When Al5Mo3 (P4/mmm, #123) is calculated with DFT-r2SCAN (remark: doubtful: the cell is unstable against strain in DFT), the elastic stiffness constant C11 is 182.3 GPa, the elastic stiffness constant C12 is 213.0 GPa, the elastic stiffness constant C13 is 105.8 GPa, the elastic stiffness constant C33 is 269.7 GPa and the elastic stiffness constant C44 is 89.68 GPa.

When AlLaO3 (P-6m2, #187) is calculated with PET-OMat-S (machine-learned potential) (remark: doubtful: the cell is unstable against strain in DFT), the elastic stiffness constant C11 is 178.0 GPa, the elastic stiffness constant C12 is 119.3 GPa, the elastic stiffness constant C13 is 39.91 GPa, the elastic stiffness constant C33 is 333.4 GPa and the elastic stiffness constant C44 is -297.3 GPa.

When TiTaSi2 (P4/mmm) is calculated with DFT-PBEsol (remark: doubtful: the cell is unstable against strain in DFT), the elastic stiffness constant C11 is 287.8 GPa, the elastic stiffness constant C12 is 76.36 GPa, the elastic stiffness constant C13 is 130.4 GPa, the elastic stiffness constant C33 is 274.2 GPa and the elastic stiffness constant C44 is 59.49 GPa.

When CaGe2 (I4/mmm) is calculated with DFT-r2SCAN (remark: doubtful: the cell is unstable against strain in DFT), the elastic stiffness constant C11 is 52.03 GPa, the elastic stiffness constant C12 is 20.43 GPa, the elastic stiffness constant C13 is 5.36 GPa, the elastic stiffness constant C33 is 155.7 GPa and the elastic stiffness constant C44 is -16.01 GPa.

We ran DFT-PBEsol on NbTi2CN2 (P3m1, #156) (remark: doubtful) and found that its elastic stiffness constant C11 is 550.6 GPa, its Hill-averaged Poisson ratio is 0.233 and its longitudinal acoustic velocity (polycrystalline average) is 9.365 km s⁻¹.

We ran DFT-PBEsol on Zr2As2S (P-3m1, #164) (remark: doubtful: the cell is unstable against strain in DFT) and found that its elastic stiffness constant C11 is 107.2 GPa, its elastic stiffness constant C12 is 25.76 GPa, its elastic stiffness constant C13 is 8.89 GPa, its elastic stiffness constant C33 is 38.88 GPa and its elastic stiffness constant C44 is -106.7 GPa.

When TiTaC (R3m) is calculated with MACE-MPA-0 (machine-learned potential), the elastic stiffness constant C11 is 366.2 GPa, the elastic stiffness constant C12 is 142.9 GPa, the elastic stiffness constant C13 is 97.53 GPa, the elastic stiffness constant C33 is 280.6 GPa and the elastic stiffness constant C44 is -10.69 GPa.

We ran DFT-PBEsol on NaHF2 (R-3m, #166) (at 4 GPa) and found that its elastic stiffness constant C11 is 59.23 GPa, its elastic stiffness constant C12 is 37.21 GPa, its elastic stiffness constant C13 is 50.23 GPa, its elastic stiffness constant C33 is 139.2 GPa and its elastic stiffness constant C44 is -2.48 GPa.

We ran PET-OMAD-S (machine-learned potential) on bcc V (at 12 GPa) and found that its elastic stiffness constant C11 is 266.7 GPa, its elastic stiffness constant C12 is 170.6 GPa and its elastic stiffness constant C44 is -7.30 GPa. Experimentally, V (Im-3m) at ambient pressure has a C44 of 42.6 GPa (single crystal, 300 K). Experimentally, V (bcc, Im-3m) at ambient pressure has a C11 of 229 GPa. Experimentally, V (cubic, Im-3m) at ambient pressure has a C12 of 119.1 GPa (single crystal, 200 K).

We ran PW91 on AlCu2Pt (Fm-3m, #225) (remark: doubtful: the cell is unstable against strain in DFT) and found that its elastic stiffness constant C11 is 142.7 GPa, its elastic stiffness constant C12 is 170.2 GPa and its elastic stiffness constant C44 is 77.26 GPa.

When NaAg2Sb (Fm-3m) is calculated with SevenNet-l3i5 (machine-learned potential), the elastic stiffness constant C11 is 45.47 GPa, the elastic stiffness constant C12 is 48.18 GPa and the elastic stiffness constant C44 is 13.88 GPa.

We ran DFT-PBEsol on CuPdAuIn (P3m1, #156) (remark: doubtful: the cell is unstable against strain in DFT) and found that its elastic stiffness constant C11 is 100.2 GPa, its elastic stiffness constant C12 is 115.8 GPa, its elastic stiffness constant C13 is 95.35 GPa, its elastic stiffness constant C33 is 209.8 GPa and its elastic stiffness constant C44 is 41.53 GPa.

When TiTa3C2 (P3m1, #156) is calculated with DFT-PBEsol (remark: doubtful: the cell is unstable against strain in DFT), the elastic stiffness constant C11 is 442.6 GPa, the elastic stiffness constant C12 is 162.7 GPa, the elastic stiffness constant C13 is 110.2 GPa, the elastic stiffness constant C33 is 461.5 GPa and the elastic stiffness constant C44 is -612.9 GPa.

When fcc Sr is calculated with DFT-PBEsol, the elastic stiffness constant C11 is 15.04 GPa and the elastic stiffness constant C12 is 11.00 GPa. In experiments on Sr (Fm-3m), the C11 is 17 GPa (from measured phonon spectra) and the C12 is 12.04 GPa (from measured phonon spectra).

We ran DFT-PBEsol on RhCuO2 (R-3m, #166) (remark: doubtful: the cell is unstable against strain in DFT) and found that its elastic stiffness constant C11 is 199.2 GPa, its elastic stiffness constant C12 is 231.7 GPa, its elastic stiffness constant C13 is 161.0 GPa, its elastic stiffness constant C33 is 171.0 GPa and its elastic stiffness constant C44 is -77.33 GPa.

When CuGaS2 (P3m1, #156) is calculated with DFT-PBEsol (remark: doubtful: the cell is unstable against strain in DFT), the elastic stiffness constant C11 is 101.8 GPa, the elastic stiffness constant C12 is 101.5 GPa, the elastic stiffness constant C13 is 65.86 GPa, the elastic stiffness constant C33 is 192.5 GPa and the elastic stiffness constant C44 is 3.88 GPa.

We ran DFT-PBEsol on ZnAg2Ge (F-43m, #216) (remark: doubtful: the cell is unstable against strain in DFT) and found that its elastic stiffness constant C11 is 73.31 GPa, its elastic stiffness constant C12 is 106.8 GPa and its elastic stiffness constant C44 is 4.85 GPa.

When SnCaN2 (R-3m, #166) is calculated with PET-MAD-S 1.6 (machine-learned potential) (remark: doubtful: the cell is unstable against strain in DFT), the elastic stiffness constant C11 is 93.92 GPa, the elastic stiffness constant C12 is 29.55 GPa, the elastic stiffness constant C13 is 40.79 GPa, the elastic stiffness constant C33 is 215.0 GPa and the elastic stiffness constant C44 is -15.31 GPa.

We ran rev-vdW-DF2 on BN (P-6m2, #187) (-1.5% (0001) biaxial strain) and found that its elastic stiffness constant C11 is 972.4 GPa, its elastic stiffness constant C12 is 260.1 GPa, its elastic stiffness constant C13 is 7.75 GPa, its elastic stiffness constant C33 is 36.44 GPa and its elastic stiffness constant C44 is -2.92 GPa.

We ran PET-OMat-S (machine-learned potential) on AlRu2Ni (F-43m, #216) (remark: doubtful: the cell is unstable against strain in DFT) and found that its elastic stiffness constant C11 is 128.8 GPa, its elastic stiffness constant C12 is 246.8 GPa and its elastic stiffness constant C44 is 87.30 GPa.

When TiAgIn2 (P3m1) is calculated with DFT-PBEsol (remark: doubtful: the cell is unstable against strain in DFT), the elastic stiffness constant C11 is 100.3 GPa, the elastic stiffness constant C12 is 73.45 GPa, the elastic stiffness constant C13 is 54.45 GPa, the elastic stiffness constant C33 is 117.0 GPa and the elastic stiffness constant C44 is -61.93 GPa.

We ran DFT-PBEsol on PbCdO3 (R-3c, #167) (remark: doubtful: the cell is unstable against strain in DFT) and found that its elastic stiffness constant C11 is 154.7 GPa, its elastic stiffness constant C12 is 169.0 GPa, its elastic stiffness constant C13 is 67.16 GPa, its elastic stiffness constant C33 is 89.95 GPa and its elastic stiffness constant C44 is 14.58 GPa.

When RhRu2 (P-3m1, #164) is calculated with CHGNet 0.3.0 (machine-learned potential), the elastic stiffness constant C11 is 392.3 GPa, the elastic stiffness constant C12 is 238.3 GPa, the elastic stiffness constant C13 is 219.1 GPa, the elastic stiffness constant C33 is 436.6 GPa and the elastic stiffness constant C44 is -358.8 GPa.

We ran PET-OMAD-S (machine-learned potential) on rutile SnO2 (P42/mnm, #136) (at 3 GPa) and found that its elastic stiffness constant C11 is 160.7 GPa, its elastic stiffness constant C12 is 250.8 GPa, its elastic stiffness constant C13 is 151.0 GPa, its elastic stiffness constant C33 is 406.6 GPa and its elastic stiffness constant C44 is 89.77 GPa. In experiments on SnO2 (P42/mnm) at ambient pressure, the C44 is 103.1 GPa (single crystal, 300 K). In experiments on SnO2 (cassiterite (rutile structure), P42/mnm) at ambient pressure, the C11 is 261.7 GPa (298 K), the C12 is 177.2 GPa (298 K), the C13 is 155.5 GPa (298 K) and the C33 is 449.6 GPa (298 K).